DFT results

triclinic Pu2Li3Br8 (space group P-1) by HSE -> calculated band gap 0.36 eV
NdAuPb (space group P63/mmc) by HSE (remark: 4f levels left out) -> calculated band gap 0.00 eV
tetragonal TiZnBaSe4 (space group P4/nbm) by HSE -> calculated band gap 2.63 eV
cubic Ni4LaSb12 (space group Im-3) by r²SCAN -> calculated band gap 0.00 eV
cubic WMgRa2O6 (space group Fm-3m) by HSE -> calculated band gap 4.37 eV
monoclinic Ce3Rb2S6 (space group C2/m) by HSE -> calculated band gap 1.38 eV
paracostibite cobalt antimony sulfide by HSE -> calculated band gap 1.31 eV; vs experiment: band gap 0.62 eV (single crystal, 10 K, absorption edge in optical conductivity)
Cu(NO3)2 (space group P-1) by r2SCAN+rVV10 -> calculated band gap 0.94 eV